ordered Ga0.25Al0.75Sb0.25As0.75 in P3m1 by DFT-LDA => average volume per atom 23.8 Å³ per atom
Pb2Hf2ZrO8 in C2/m by rSCAN (remark: doubtful) => electron band mass 1.04 mₑ
B5PAs3Sb in R3m, +3% biaxial strain in the (10-10) plane by hybrid DFT (HSE06) => calculated electronic band gap 0.72 eV
β-diarsenic tritelluride, ε_[0001] = +1.6%, uniaxial by rev-vdW-DF2 (remark: doubtful: the gap is so narrow that the bands may be crossed or inverted) => calculated electronic band gap 0.13 eV [measured: unstrained As2Te3 (monoclinic, C2/m): band gap 1.0 eV (0 K)]
Sc3AsS3 in Cm by v2-sregTM (remark: doubtful) => directional harmonic mean hole mass ⟨1/mh*⟩⁻¹ 1.625 mₑ
AlSiSb in P3m1, biaxial ε∥ = +1.5%, (11-20) plane by hybrid DFT (HSE06) => calculated electronic band gap 0.47 eV
Fe3SiO in Cmcm by DFT (PBEsol) => net magnetization 1.16 Bohr magnetons per atom
hcp argon in P63/mmc, at 1 gigapascals by HISS => calculated Eg (direct) 11.35 eV, directional harmonic mean hole mass ⟨1/mh*⟩⁻¹ 2.531 mₑ [measured: Ar (fcc, Fm-3m) at ambient pressure: band gap 14.2 eV]
YTiF6 in Fm-3m, biaxial ε∥ = -0.5%, (110) plane by PBEsol+DMFT => max. long-lived d moment (PM state) 0.978 μB, instantaneous d-shell moment (maximum over sites) 1.210 μB
Ga2AlN3 in P3m1 by hybrid DFT (HSE06) => calculated Eg (direct) 3.811 eV [measured: Ga2AlN3 (alloy, P63mc): band gap 4.09 eV (film, photoluminescence peak)]
IrCu2Al4 in Cmmm, at 6 gigapascals by DFT (r2SCAN) => average volume per atom 13.8 Å³ per atom
AlAgF6 in R-3, ε_[0001] = -3%, uniaxial by DFT (PBEsol) => strain energy 2.273 meV atom⁻¹, σ (uniaxial, tension positive) -1.736 GPa